Simulation summary

compound; symmetry; theory; remark; result; experimental value
monoclinic lead copper oxide (PbCu2O2); C2/c, No. 15; r²SCAN+rVV10; -; cell volume per atom 14.6 Å^3/atom; volume = 15.08 Å³/atom (diffraction)
tetragonal yttrium tungsten oxide (Y2WO6); I-42m, No. 121; r²SCAN; -; total magnetic moment per atom 0.00 μ_B/atom; -
ZnTe, doped with 10^17.4 cm⁻³ P, grown at 930 °C with anion share 0.6 and 10^0 bar of hydrogen, annealed at 400 °C; -; VASP (PBEsol with hybrid band edges); in holes, at the solubility limit; log10 of the doping limit in cm⁻³ 18.91; -
20 nm of silicon doped with phosphorus to 1×10²¹ cm⁻³ over a background boron concentration of 1×10¹⁸ cm⁻³ following a 0.1 s anneal at 1250 °C; -; our DFT code (PBEsol); -; "sheet resistance 113 Ω/sq; active dopant concentration at the surface 42.6 10¹⁹ cm⁻³"; -